Calculated properties

formula	space group	system	method	remark	result	observed
TiCrAlC (112̄0)	P6̄m2, No. 187	5.8 Å film	DFT-HSE06	doubtful: it includes the strain energy of another functional's geometry	E_surf 2.5 J/m^2	-
Zn₂SnO₄	Cmmm, No. 65	-	WC	-	calculated maximum gap around the Fermi energy 0.495 eV; calculated gap between the highest occupied and lowest unoccupied levels 0.495 eV	-
Na3InCl6	R-3	Br substituting for Cl, 1 in 18	DFT-PBEsol	-	substitution energy 0.3 eV	-
CuGa₂AsSe₂ (100)	Cmc2₁, No. 36	11.9 Å film	SG4	doubtful: it includes the strain energy of another functional's geometry	E_surf 0.3 J/m^2	-
TaRh₄Al₅ (110)	P4/mmm, No. 123	8.3 Å film	DFT-r2SCAN	-	E_surf 2.1 J/m^2	-
TiRuIrAl	F4̄3m, No. 216	-	DFT-PBEsol	-	polycrystalline shear modulus in the Voigt-Reuss-Hill approximation 141.8 GPa; E_Hill 356.8 GPa; elastic stiffness constant C11 440.5 GPa; elastic stiffness constant C12 149.0 GPa; elastic stiffness constant C44 139.1 GPa; Poisson's ratio (Voigt–Reuss–Hill average) 0.259	-
La₂RhPtP₂ (112̄0)	P6̄m2, No. 187	4.1 Å film	DFT-r2SCAN	-	density of states within about 0.2 eV of the Fermi energy 0.677 states/eV per atom	-
TiV2Se6	C2/m	-	HSE06+D3(BJ)	doubtful: the cells may be in different spin or electronic states, so their differences needn't come from the stated change	net spin moment 0.3 μB/atom	-
Zr₅Sn₃S	P6₃/mcm, No. 193	neutral tin vacancy, 36-atom cell, from the pure elements	OFR2	doubtful: it includes the strain energy of another functional's geometry	ΔEf 3.8 eV	-
anti-CdI2-type Ti₂O	P3̄m1, No. 164	fluorine substituting for oxygen, 1 in 9	HISS	-	density of states within about 0.4 eV of the Fermi energy 0.272 states/eV per atom	-
ordered W₀.₅Mo₀.₅S₂	P6̄m2, No. 187	neutral sulfur-on-tungsten antisite, 24-atom cell, from the pure elements	r2SCAN+D3(BJ)	-	ΔEf 6.1 eV	-
TaNbGe (001)	Pnma, No. 62	16.9 Å film	rev-vdW-DF2	doubtful: it includes the strain energy of another functional's geometry	E_surf 2.4 J/m^2	-
Cs₂Sn₂O₃	R3̄m, No. 166	-	SevenNet-0 (machine-learned potential)	-	polycrystalline shear modulus in the Voigt-Reuss-Hill approximation 11.93 GPa; E_Hill 29.16 GPa; elastic stiffness constant C11 58.83 GPa; elastic stiffness constant C12 15.01 GPa; elastic stiffness constant C13 2.14 GPa; elastic stiffness constant C33 22.88 GPa	-
Nb8Ni3Pt	I4mm	-	HISS	-	density of states within about 0.4 eV of the Fermi energy 0.661 states/eV per atom; mixing enthalpy with respect to P4/nmm Nb₂Pt and P4/nmm Nb₂Ni -5.331 meV/atom	-
PtNi2Cu3	Cm	(010) surface, 3.9 Å film	DFT-r2SCAN	doubtful	vacuum work function 4.5 eV	-
KLaS2	R-3m	(11-20) surface, 10.6 Å film	DFT-HSE06	-	calculated E_gap 3.1 eV	KLaS2 (R-3m): band gap = 3.82 eV (doped, band edge in photoluminescence excitation)